{"formula": "3R-MoSe2", "xc": "rev-vdW-DF2", "calculated band gap [eV]": 0.82, "measured": "MoSe2 (3-layer polytype, R3m): optical gap 1.51 eV (nanostructure, 2 layers, photoluminescence)"}
{"formula": "rock salt ZrC", "sg": "Fm-3m", "xc": "DFT-PBE", "electronic DOS in a window of about ±0.2 eV centered on the Fermi energy [states/eV per atom]": 0.153, "mean Fermi velocity ⟨vF⟩ [10⁵ m/s]": 5.619}
{"formula": "ordered Ta0.5Nb0.5N", "sg": "P-6m2", "case": "(11-20) slab, t_film = 8.9 Å", "xc": "PET-OMAD-S (machine-learned potential)", "surface energy γ [J m⁻²]": 2.56}
{"formula": "ordered Hf0.75Zr0.25O2", "sg": "Pmm2", "case": "Y dopant on a Hf site (Y_Hf) (site 1 of 2), site fraction 1/6", "xc": "SCAN", "largest atomic spin magnetic moment [μB]": 0.097}
{"formula": "AlBN2", "case": "two-dimensional (2D) nanosheet", "xc": "DFT-HSE06", "calculated band gap [eV]": 4.49}
{"formula": "ordered W0.5Mo0.5Te2", "sg": "Pmn2_1", "case": "two-dimensional (2D) nanosheet, thickness of 2 layers", "xc": "DFT (LDA)", "workfunction [eV]": 3.99}
{"formula": "GeBiSbTe4", "case": "neutral antisite Ge on the Te sublattice (Ge_Te) (next to 3 Bi and 3 Sb) in a sheet, 28-site supercell", "xc": "DFT-PBEsol", "vertical distance between the top and bottom atoms [Å]": 10.85, "average outward breathing displacement of the defect's nearest neighbours [Å]": -0.192, "largest displacement magnitude among host-lattice atoms [Å]": 0.290}
{"formula": "ordered Si0.25Ge0.75O2", "sg": "C2", "xc": "DFT-HSE06", "remark": "doubtful: it includes the strain energy of another functional's geometry", "ΔH_mix relative to SiO2 (P43212) and GeO2 (P43212) [meV per atom]": 7.658}
{"formula": "ordered Cd0.5Zn0.5O", "sg": "R3m", "xc": "DFT-r2SCAN", "cell parameter a [Å]": 3.373, "cell length c [Å]": 17.08}
{"formula": "GeS2", "sg": "P3221", "case": "(10-11) surface, 8.0 Å film", "xc": "DFT-PBEsol", "EA [eV]": 5.60}
{"formula": "rock salt ZrN", "case": "(001) slab, t_film = 18.2 Å", "xc": "DFT-r2SCAN", "surface energy γ [J m⁻²]": 1.55}
{"formula": "CoNiSi4", "sg": "R-3m", "case": "(11-20) slab, t_film = 3.8 Å", "xc": "DFT-PBE", "remark": "doubtful", "electronic DOS in a window of about ±0.2 eV centered on the Fermi energy [states/eV per atom]": 0.505}
{"formula": "Sc2YN3", "sg": "P-3m1", "case": "(10-10) slab, t_film = 8.5 Å", "xc": "DFT-PBE", "workfunction [eV]": 3.64}
{"formula": "CuPt-ordered InAs0.5Sb0.5", "case": "(11-20) slab, t_film = 4.5 Å", "xc": "DFT-PBEsol", "mean nearest-neighbour (NN) spacing [Å]": 2.647, "film thickness t from the outermost nuclear positions [Å]": 3.096, "shortest nearest-neighbor distance [Å]": 2.594}
{"formula": "Ga3BP4", "sg": "P-43m", "xc": "DFT-PBEsol", "atomic volume [Å3/atom]": 17.7}
{"formula": "InAlO3", "sg": "C2/m", "xc": "DFT-PBE", "remark": "doubtful", "hole effective mass mh* harmonically averaged over directions [m₀]": 0.838}
{"formula": "Hg2PbSn", "sg": "Cmmm", "xc": "PET-OMAD-S (machine-learned potential)", "remark": "doubtful: it relaxed to a cell whose proportions differ from the given one's by over 8%", "highest phonon frequency at q = 0 for the cell used in the calculation [cm-1]": 104.7}
{"formula": "Sr3HfTa2O9", "sg": "Cmmm", "xc": "MACE-MPA-0 (machine-learned potential)", "bulk modulus [GPa]": 168}
{"formula": "α-Sn", "sg": "Fd-3m", "case": "(001) surface, 19.9 Å film, hydrogen-capped", "xc": "DFT-PBE", "workfunction [eV]": 4.60}
{"formula": "TiMo7N8", "sg": "P3m1", "case": "neutral missing N atom (v_N) (site 2 of 4), 32-atom simulation cell, with respect to the elemental phases", "xc": "PET-MAD-S 1.6 (machine-learned potential)", "E_form [eV]": 2.20}
{"formula": "K2AgInCl6", "sg": "Fm-3m", "xc": "DFT-PBEsol", "atomic volume [Å3/atom]": 27.0}
{"formula": "Al4B4N4AsP3", "sg": "P-6m2", "xc": "DFT (LDA)", "atomic volume [Å3/atom]": 14.2}
{"formula": "PdAs2", "sg": "Pa-3", "xc": "optB88-vdW", "electronic DOS in a window of about ±0.4 eV centered on the Fermi energy [states/eV per atom]": 0.254}
{"formula": "wurtzite CuCl", "sg": "P63mc", "case": "(10-10) surface, 6.6 Å film", "xc": "DFT-PBE", "valence band maximum below the vacuum level [eV]": 5.19}